## Mg2HfZrO6 (space group P4/mmm, no. 123)
MACE-MPA-0 (machine-learned potential) results
volume per atom: 14 Å³/atom

## PtCu3 (space group Pm-3m)
PBEsol results
volume per atom: 12 Å³/atom

## CoNiB2 (space group P4/mmm, no. 123)
PET-OMat-S (machine-learned potential) results
volume per atom: 8 Å³/atom

## TiSi2O6 (space group C222, no. 21), +1.2% biaxial strain in the (100) plane
LDA results
volume per atom: 16 Å³/atom

## fluorite-type CoSi2 (space group Fm-3m, no. 225)
PBEsol results
volume per atom: 12 Å³/atom
experimental value: volume 12.87 Å³/atom (diffraction)

## BN (space group P-6m2, no. 187)
r²SCAN+rVV10 results
volume per atom: 9 Å³/atom
experimental value: BN (F-43m): volume 5.91 Å³/atom (diffraction)

## GeSi7 (space group C2/m, no. 12)
r2SCAN results
volume per atom: 20 Å³/atom

## HfTiSi4 (space group F222, no. 22), at 5 GPa
PET-OMat-S (machine-learned potential) results
volume per atom: 15 Å³/atom

## SiGe (space group Pmma, no. 51), at 6 GPa
PBEsol+D3(BJ) results
volume per atom: 20 Å³/atom

## In4S3Se3 (space group R32, no. 155)
PET-MAD-S 1.6 (machine-learned potential) results
volume per atom: 24 Å³/atom

## HfSiO4 (space group F-43m)
MACE-MPA-0 (machine-learned potential) results
volume per atom: 23 Å³/atom
experimental value: HfSiO4 (I41/amd): volume 10.73 Å³/atom (diffraction)

## Ni3Cu3Sn2 (space group Pm), -0.75% uniaxial strain along [001]
MACE-MPA-0 (machine-learned potential) results
volume per atom: 14 Å³/atom

## CeRu2Si2 (space group I4/mmm, no. 139)
PBEsol results
volume per atom: 17 Å³/atom
experimental value: volume 17.15 Å³/atom (diffraction)

## Ag2NiSn (space group Fm-3m)
AM05 results
volume per atom: 16 Å³/atom

## SnGe2SiO8 (space group C2/m), -1% biaxial strain in the (001) plane
MACE-MPA-0 (machine-learned potential) results
volume per atom: 10 Å³/atom

## GeSiN2O (space group P2_1, no. 4), +2.4% biaxial strain in the (001) plane
PBEsol results
volume per atom: 13 Å³/atom

## Cd2Hg2SeTe3 (space group Cm)
PET-MAD-S 1.6+D3(BJ) (machine-learned potential) results
volume per atom: 33 Å³/atom

## Zn6SeSTe4 (space group C222, no. 21)
r2SCAN results
volume per atom: 26 Å³/atom

## K2NiF4-type K2CoF4
PBEsol results
volume per atom: 15 Å³/atom

## CuInO2 (space group P4mm, no. 99)
PET-OMat-S (machine-learned potential) results
volume per atom: 13 Å³/atom
experimental value: CuInO2 (R-3m): volume 13.60 Å³/atom (diffraction)

## NbReSi4 (space group C2/m, no. 12), +1.6% biaxial strain in the (001) plane
PBE results
volume per atom: 14 Å³/atom

## GeOSe (space group P2_13, no. 198)
PBE results
volume per atom: 16 Å³/atom

## CsKMgTe2 (space group P-4m2)
PBEsol results
volume per atom: 41 Å³/atom

## Zn5S3SeTe (space group Imm2, no. 44), -1% biaxial strain in the (001) plane
LAK results
volume per atom: 23 Å³/atom